Task: estimate the WC result for Ga3 Mg3 O14 Si2 Ta1 (space group No. 150) (remark: doubtful: it includes the strain energy of another functional's geometry).
Answer: energy of formation -2.4 eV per atom

Q: What does rev-vdW-DF2 give for Au1 C1 N1 (space group No. 183)?
A: The energy of formation is 0.4 eV per atom.

Q: What does LDA give for Bi2 O2 Se1 (space group No. 139)?
A: The energy of formation is -1.2 eV per atom.
Experimentally, it has a formation enthalpy of -438 kJ/mol (give or take 0.035, at 298 K, from decomposition pressures).

Q: What does PET-OMat-S (machine-learned potential) give for LuAgZn2 (space group Fm-3m)?
A: The energy of formation is -0.3 eV per atom.

Task: estimate the HSE06 result for Ag2 Ca1 Zn2 (space group No. 139).
Answer: energy of formation -0.2 eV per atom

Q: What does PBEsol give for Al4 B1 P5 (space group No. 160)?
A: The energy of formation is -0.4 eV per atom.

Q: What does LDA give for Hf2CN4 (space group P-3m1)?
A: The energy of formation is -1.4 eV per atom.

Q: What does r²SCAN give for Mg3Mn3Se4Te2 (space group P3m1) (remark: not the ground state)?
A: The energy of formation is -1.0 eV per atom.